Simulation summary

ScNbMoGa (Cmm2) / PBEsol (remark: doubtful: it relaxed to a cell whose proportions differ from the given one's by over 8%) / density of states within about 0.4 eV of the Fermi energy 0.708 states/eV per atom / frequency of the highest optical mode at Γ in the computed cell 270.4 1/cm
tetragonal ordered AlP₀.₇₅As₀.₂₅ (P4̄m2, no. 115) / r2SCAN / cell volume per atom 21.1 A^3/atom
rhombohedral HgPbF₆ (R3̄, no. 148) / PBEsol (remark: doubtful) / εs 8.6
tetragonal FeRh₃Al₂ (P4/mmm, no. 123), -3% uniaxial strain along [100] / HISS / cell volume per atom 13.0 A^3/atom
trigonal Ba₂SH₂ (P3̄m1, no. 164) / PET-OMAD-S (machine-learned potential) / cell volume per atom 24.9 A^3/atom
Mn2CoZn (P4mm) / mBEEF / magnetic moment per atom 2.26 μB/atom
tetragonal Nb₂ReZn (P4/mmm, no. 123) / HSEsol (remark: without LO-TO splitting) / highest Γ-point phonon frequency 248 1/cm
cubic Rh₂CuPb (Fm3̄m, no. 225) / HSEsol+SOC / cell volume per atom 14.8 A^3/atom
trigonal Ga₂AlP₂As (P3m1, no. 156), +3.6% biaxial strain in the (0001) plane, other dimensions held / PBEsol+D3(BJ) / strain energy 32.80 meV/atom / ⟨σ∥⟩ (tension positive) 6.459 GPa
tetragonal NaAgCdGeSe₄ (I4̄, no. 82), +1% uniaxial strain along [100] / TASK / calculated band gap Eg 2.08 eV
rhombohedral InGa₃BP₅ (R3m, no. 160) / LDA (remark: doubtful: it includes the strain energy of another functional's geometry) / formation enthalpy -0.18 eV atom⁻¹
tetragonal ordered Sn₀.₈Ge₀.₂Se (I4, no. 79) / r2SCAN / cell volume per atom 26.8 A^3/atom
tetragonal TaAgZn₂ (P4mm, no. 99) / PBEsol / directionally averaged resistivity–mean free path product 13.02 10⁻¹⁶ Ω m² / basal-plane ρλ 11.03 10⁻¹⁶ Ω m² / out-of-plane (c-axis) ρλ product 20.43 10⁻¹⁶ Ω m² / polycrystalline Poisson's ratio ν (Hill average) 0.308 / aggregate compressional wave velocity VP 4.394 km/s / polycrystalline transverse sound velocity 2.312 km/s
tetragonal NbPtCu₂ (P4/mmm, no. 123) / SevenNet-l3i5 (machine-learned potential) (remark: doubtful: it relaxed to a cell whose proportions differ from the given one's by over 8%) / cell volume per atom 14.7 A^3/atom
Cd2MgHg2ZnS6 (Cm) / DD-RSH-CAM / calculated band gap Eg 2.31 eV
MoWNi8 (P4/m) / LDA (remark: doubtful: it includes the strain energy of another functional's geometry) / formation enthalpy -0.13 eV atom⁻¹
tetragonal ordered Zr₂.₅Ti₀.₅Sn (I4/mmm, no. 139) / LAK / cell volume per atom 22.7 A^3/atom
tetragonal Mg₂ScSn (P4/mmm, no. 123) / LAK / density of states within about 0.2 eV of the Fermi energy 0.336 states/eV per atom / mean Fermi speed 7.194 10⁵ m/s
3R-MoSe2 (R3m), -2% uniaxial strain along [11-20] / GFN1-xTB (tight binding) (remark: doubtful: it relaxed to a cell whose proportions differ from the given one's by over 8%) / lowest ω_opt(Γ) (< 0 if imaginary) 130.6 1/cm
monoclinic Au₂CdSnS₃Se (Cm, no. 8) / optB86b-vdW (remark: doubtful: it includes the strain energy of another functional's geometry) / formation enthalpy -0.25 eV atom⁻¹
tetragonal TaNi₃Al₂ (P4/mmm, no. 123) / SevenNet-0 (machine-learned potential) / cell volume per atom 12.8 A^3/atom
cubic CaPdF₆ (Fm3̄m, no. 225) / PBEsol (remark: doubtful) / CBM effective mass 1.63 mₑ
MgTaF6 (Fm-3m) / r2SCAN / ρ_calc 4.295 g/cm³ / average nearest-neighbour interatomic distance 1.974 angstrom / lattice parameter a 7.903 angstrom / mean bond length between the Mg site and its 6 nearest neighbours 1.973 angstrom
monoclinic SrGa₄O₇ (C2/c, no. 15), +1.6% uniaxial strain along [001] / r2SCAN / cell volume per atom 14.3 A^3/atom; vs experiment: unstrained SrGa4O7 (C2/c): volume 14.11 Å³/atom (diffraction)
tetragonal NiZnSi (P4₂/mmc, no. 131) / SCAN / formation enthalpy -0.15 eV atom⁻¹
tetragonal germanium disulfide (P4₂/mnm, no. 136) / r2SCAN / cell volume per atom 20.2 A^3/atom; vs experiment: GeS2 (I-42d): volume 22.88 Å³/atom (diffraction)
orthorhombic CsRb₂LiF₄ (Imm2, no. 44) / r²SCAN+D3(BJ) / direction-averaged hole mass mh (harmonic mean) 3.939 mₑ
hexagonal TaPt₆Si₄ (P6̄m2, no. 187) / PBEsol / C33 288.8 GPa / C44 53.87 GPa / polycrystalline Poisson's ratio ν (Hill average) 0.408 / aggregate compressional wave velocity VP 4.354 km/s / polycrystalline transverse sound velocity 1.717 km/s / Debye temperature (elastic) 235.6 K
monoclinic VPb₂Br₆ (C2/m, no. 12) / r2SCAN / direction-averaged hole mass mh (harmonic mean) 1.800 mₑ / maximum spin magnetic moment on a single atom 2.649 μ_B
tetragonal ordered In₀.₇₅Al₀.₂₅Bi (P4̄m2, no. 115), on the lattice of In3AlSb4 / HSE06 / calculated band gap Eg 0.00 eV
Al3GaSb2Bi2 (Fmm2) / PBEsol / cell volume per atom 30.4 A^3/atom
HfZrCGe (P-6m2) / HSE06 / cell volume per atom 16.1 A^3/atom